Simulation summary

Task: estimate the HSE12s result for tetragonal Zr6Co4AgAu (space group I4/mmm, no. 139) (remark: doubtful: the cells may be in different spin or electronic states, so their differences needn't come from the stated change).
Answer: electronic density of states near the Fermi level (within about 0.4 eV) 0.732 states/eV per atom

Task: estimate the HSE result for niobium replacing tantalum in tetragonal tantalum arsenide (space group I41md, no. 109) (1/18 substitution).
Answer: energy of substitution -0.30 eV

Q: What does GGA-PBEsol give for nitrogen replacing carbon (site 1 of 6) in trigonal TiHf4NbC6 (space group P3m1, no. 156) (1/24 substitution)?
A: The electronic density of states near the Fermi level (within about 0.4 eV) is 0.201 states/eV per atom.

Task: estimate the r²SCAN result for trigonal Co2AgCu2 (space group P3m1, no. 156) (remark: doubtful: it includes the strain energy of another functional's geometry).
Answer: formation enthalpy 0.18 eV/atom

Task: estimate the r2SCAN+SOC result for hexagonal RuIr3 (space group P-6m2, no. 187).
Answer: electronic density of states near the Fermi level (within about 0.4 eV) 1.004 states/eV per atom

Task: estimate the PET-MAD-S 1.6 (machine-learned potential) result for neutral interstitial nitrogen in trigonal TaWN (space group P3m1, no. 156) (27-atom simulation cell, with respect to the elemental phases).
Answer: defect formation energy -1.54 eV

Task: estimate the LDA result for rhombohedral SnGe4S2Te3(11-20) surface (space group R3m, no. 160) (film 6.1 angstroms in thickness) (remark: doubtful: it includes the strain energy of another functional's geometry).
Answer: surface energy per unit area 0.54 J/m2

Task: estimate the r2SCAN+rVV10 result for cubic Ni2CuSb(110) surface (space group Fm-3m, no. 225) (film 10.4 angstroms in thickness).
Answer: surface energy per unit area 1.39 J/m2

Q: What does r²SCAN give for trigonal Cd6Se5Te(10-10) surface (space group P31m, no. 157) (film 6.5 angstroms in thickness)?
A: The mean nearest-neighbor separation is 2.617 Å, the extent of the slab's atomic coordinates along the surface normal is 4.718 Å and the shortest interatomic contact is 2.573 Å.

Q: What does r²SCAN give for the (010) surface of MgCu2SiSSe3 (space group Cm) (7.9 Å film)?
A: The IP is 5.78 eV.

Task: estimate the r2SCAN+SOC result for the (110) surface of VRu2Ga (space group Fm-3m) (4.2 Å film).
Answer: computed bandgap 0.00 eV

Task: estimate the r2SCAN+SOC result for a neutral Ir vacancy in Sr2IrZn (space group R3m) (28-atom cell).
Answer: electronic density of states near the Fermi level (within about 0.4 eV) 0.592 states/eV per atom

Q: What does r2SCAN+SOC give for silicon replacing tin in cubic ZrRu2Sn (space group Fm-3m, no. 225) (1/8 substitution)?
A: The energy of substitution is -0.31 eV.

Task: estimate the AM05 result for tetragonal Mn2Fe3Pd3Ni2 (space group P4mm, no. 99) (remark: not the ground state).
Answer: electronic density of states near the Fermi level (within about 0.4 eV) 0.920 states/eV per atom, degree of spin polarisation around E_F -48.74 % and max. atomic spin moment m_s 3.607 μB

Q: What does r²SCAN give for a neutral Fe vacancy in TiFeCoGa (space group F-43m) (32-atom cell, from the pure elements)?
A: The defect formation energy is 0.63 eV.

Q: What does r²SCAN give for tetragonal Ti5Au2Al (space group I4/mmm, no. 139)?
A: The lattice parameter a is 4.046 Å, the unit-cell parameter c is 16.29 Å, the density ρ is 8.221 g/cc, the mean nearest-neighbor separation is 2.793 Å and the shortest interatomic contact is 2.773 Å.

Task: estimate the HSE06+D3(BJ) result for CdSnO2 (space group P21/m).
Answer: computed largest spacing between adjacent energy levels near the Fermi level 1.574 eV and computed energy separation between the highest filled and lowest empty states 1.574 eV

Q: What does HISS give for tetragonal Pb3Sn2S4Se(110) surface (space group I4mm, no. 107) (film 11.7 angstroms in thickness) (remark: doubtful: it includes the strain energy of another functional's geometry)?
A: The surface energy per unit area is 0.01 J/m2.

Q: What does HSE12s give for monoclinic In3Al4As5Sb2 (space group Cm, no. 8)?
A: The computed largest spacing between adjacent energy levels near the Fermi level is 0.991 eV and the computed energy separation between the highest filled and lowest empty states is 0.991 eV.

Task: estimate the HSE result for rhombohedral Li2CaMgBr6 (space group R3, no. 146).
Answer: computed bandgap 5.62 eV

Task: estimate the PET-MAD-S 1.6 (machine-learned potential) result for silver replacing gold in orthorhombic AuCu4Sn3 (space group Pmm2, no. 25) (1/4 substitution).
Answer: energy of substitution 0.29 eV

Task: estimate the r²SCAN result for monoclinic Fe10CoPd (space group C2/m, no. 12).
Answer: density ρ 8.302 g/cc, mean nearest-neighbor separation 2.465 Å, lattice parameter a 8.243 Å, b-axis length 5.750 Å, unit-cell parameter c 6.449 Å and lattice parameter β (conventional cell) 108.7 °

Task: estimate the revPBE0 result for chalcopyrite silver aluminum selenide.
Answer: computed largest spacing between adjacent energy levels near the Fermi level 3.052 eV and computed energy separation between the highest filled and lowest empty states 3.052 eV
When it is measured, the band gap is 2.55 eV.

Q: What does HSE give for tetragonal VSn(001) surface (space group I4/mmm, no. 139) (film 7.4 angstroms in thickness) (remark: doubtful: it includes the strain energy of another functional's geometry)?
A: The surface energy per unit area is 0.71 J/m2.